Computed values

ordered LiAl0.5Ga0.5O2 (C222_1, no. 20) by GGA-PBE -> V/N 11.2 Å³ per atom
Nb (Im-3m, no. 229) by MEAM (force field) -> V/N 18.0 Å³ per atom; vs expt.: volume 17.98 Å³/atom (diffraction)
ordered Mg0.8Zn0.2O (Immm, no. 71) by SevenNet-0+D3(BJ) (machine-learned potential) -> V/N 9.4 Å³ per atom
Al (I4/mmm) by LDA -> V/N 15.8 Å³ per atom; vs expt.: Al (Fm-3m): volume 16.41 Å³/atom (diffraction)
NiPdSi (P-62m, no. 189) by MACE-MPA-0 (machine-learned potential) -> V/N 12.7 Å³ per atom
BeZnO2 (Cm) by MACE-MPA-0 (machine-learned potential) -> V/N 9.4 Å³ per atom
AsBi (C2/m, no. 12) by SevenNet-l3i5 (machine-learned potential) -> V/N 30.3 Å³ per atom
CuO8ScW2 (C2/c, no. 15) by PET-OMAD-S (machine-learned potential) -> V/N 11.3 Å³ per atom
HfZrTiSe6 (R3) by PBE+D3(BJ) -> V/N 23.0 Å³ per atom
Ca3Au (Pnma) by GGA-PBEsol -> V/N 31.5 Å³ per atom; vs expt.: volume 33.03 Å³/atom (diffraction)
CHf3N3Ti (Cm, no. 8) by GGA-PBE -> V/N 11.5 Å³ per atom
Pb2CdAs2 (Cmc21) by GGA-PBE -> V/N 28.6 Å³ per atom